CoNiCaF6 (space group P4_2nm) by HSE06 → high-frequency relative permittivity 2.25, refractive index (RI) 1.50, optical birefringence 0.030, reflectivity below the band gap 0.040, electronic polarizability volume 8.07 Å³ per formula unit
GeSbSe (space group C2/m) by r²SCAN and r²SCAN+rVV10 → high-frequency relative permittivity 13.3, phonon contribution to the static permittivity 1.74, refractive index (RI) 3.64, optical birefringence 0.835, reflectivity below the band gap 0.324, electronic polarizability volume 16.3 Å³ per formula unit
NASICON Zr2Na4Si3O12 by r2SCAN → high-frequency relative permittivity 2.93, phonon contribution to the static permittivity 8.97, refractive index (RI) 1.71, optical birefringence 0.032, reflectivity below the band gap 0.069, electronic polarizability volume 25.2 Å³ per formula unit [expt.: refractive index 1.692 (at 589 nm, least principal value)]
Bi5La3O12 (space group I-43m) by HSE06 → high-frequency relative permittivity 4.46, refractive index (RI) 2.11, optical birefringence 0.000, reflectivity below the band gap 0.128, electronic polarizability volume 46.8 Å³ per formula unit
CdMgTeSe (space group R3m) by r²SCAN and r²SCAN+rVV10 → high-frequency relative permittivity 5.75, phonon contribution to the static permittivity 2.76, refractive index (RI) 2.40, optical birefringence 0.035, reflectivity below the band gap 0.169, electronic polarizability volume 17.8 Å³ per formula unit
Hf2CsBr9 (space group P2/c) by HSE06 → high-frequency relative permittivity 3.45, refractive index (RI) 1.86, optical birefringence 0.046, reflectivity below the band gap 0.090, electronic polarizability volume 42.5 Å³ per formula unit
cubic pyrochlore Nb2Ca2O7 by r2SCAN (remark: has imaginary modes) → high-frequency relative permittivity 5.10, refractive index (RI) 2.26, optical birefringence 0.000, reflectivity below the band gap 0.149, electronic polarizability volume 19.6 Å³ per formula unit, maximum polar-mode LO frequency ω_LO 780 1/cm [expt.: Nb2Ca2O7 (P21): refractive index 2.17 (single crystal, greatest principal value)]
PdSrBaO3 (space group C2/m) by HSE06 → high-frequency relative permittivity 4.68, refractive index (RI) 2.16, optical birefringence 0.234, reflectivity below the band gap 0.135, electronic polarizability volume 12.8 Å³ per formula unit
AlGa3Se4 (space group P6_3mc) by r²SCAN and r²SCAN+rVV10 → high-frequency relative permittivity 6.58, phonon contribution to the static permittivity 2.00, refractive index (RI) 2.56, optical birefringence 0.340, reflectivity below the band gap 0.193, electronic polarizability volume 30.6 Å³ per formula unit
Ba2LaFeO6 (space group Fm-3m) by r²SCAN+U and HSE06 → high-frequency relative permittivity 5.99, phonon contribution to the static permittivity 22.8, refractive index (RI) 2.45, optical birefringence 0.000, reflectivity below the band gap 0.176, electronic polarizability volume 22.1 Å³ per formula unit
BaGdCuTe3 (space group Cmcm) by HSE06 → high-frequency relative permittivity 7.69, refractive index (RI) 2.77, optical birefringence 0.170, reflectivity below the band gap 0.221, electronic polarizability volume 30.8 Å³ per formula unit
cubic perovskite BaLiF3 by r2SCAN → high-frequency relative permittivity 2.50, phonon contribution to the static permittivity 10.5, refractive index (RI) 1.58, optical birefringence 0.000, reflectivity below the band gap 0.051, electronic polarizability volume 5.03 Å³ per formula unit [expt.: refractive index 1.544 (powder, at 589 nm, grain immersion)]
paracostibite CoSbS by HSE06 → high-frequency relative permittivity 16.2, refractive index (RI) 4.03, optical birefringence 0.164, reflectivity below the band gap 0.363, electronic polarizability volume 10.1 Å³ per formula unit
V2O3 (space group P-1) by HSE06 → high-frequency relative permittivity 5.52, refractive index (RI) 2.35, optical birefringence 0.141, reflectivity below the band gap 0.162, electronic polarizability volume 7.45 Å³ per formula unit
Ruddlesden–Popper Ti3La2K2O10 by HSE06 → high-frequency relative permittivity 4.24, refractive index (RI) 2.06, optical birefringence 0.112, reflectivity below the band gap 0.120, electronic polarizability volume 27.7 Å³ per formula unit
MgZnO2 (space group I-42d) by r2SCAN → high-frequency relative permittivity 3.43, phonon contribution to the static permittivity 3.55, refractive index (RI) 1.85, optical birefringence 0.012, reflectivity below the band gap 0.089, electronic polarizability volume 5.04 Å³ per formula unit